DFT results

| Formula | Symmetry | Case | lab value | Theory | Result |
|---|---|---|---|---|---|
| CsCl-type ruthenium aluminide | - | +3% shear deformation between [001] and [110] | - | AM05 | density of states within about 0.2 eV of the Fermi level 0.770 states/eV per atom; mean Fermi velocity 5.689 10⁵ m/s; energy relative to the unstrained cell 5.303 meV/atom; shear stress 4.321 GPa |
| ordered In$_{0.4}$Al$_{0.6}$N | C2/m, monoclinic | +2% (001) biaxial strain | - | PET-MAD-S 1.6+D3(BJ) (machine-learned potential) | volume 10.2 Å³ per atom |
| ordered Sn$_{1.25}$Si$_{0.75}$C | P3m1, trigonal | - | - | DFT-PBEsol | density of states within about 0.4 eV of the Fermi level 0.289 states/eV per atom |
| C$_{16}$H$_{16}$N$_2$S$_4$ | P-1, triclinic | - | - | r2SCAN+D3(BJ)-ATM | calculated band gap 2.07 eV |
| Ga$_2$Sn$_4$BiAs | Aem2, orthorhombic | - | - | PET-OMat-S (machine-learned potential) | shear modulus (Hill average) 18.52 GPa; Young's modulus (Hill average) 47.70 GPa; highest zone-centre vibration of the computed cell 207.1 cm⁻¹; energy relative to the I-4 order 7.582 meV/atom; Poisson's ratio (Hill average) 0.288; longitudinal speed of sound in a polycrystal 3.311 km/s |
| KBaP | F-43m | - | - | DFT-PBEsol | energy of formation -0.69 eV per atom |
| V$_2$CoIrSi$_2$ | P-4m2, tetragonal | uniaxially strained by +2% along [110], zero transverse strain | - | B1WC | calculated band gap 1.14 eV |
| tin dioxide | C2/m, monoclinic | - | SnO2 (P42/mnm): volume 11.92 Å³/atom (diffraction) | MACE-MPA-0 (machine-learned potential) | volume 13.3 Å³ per atom |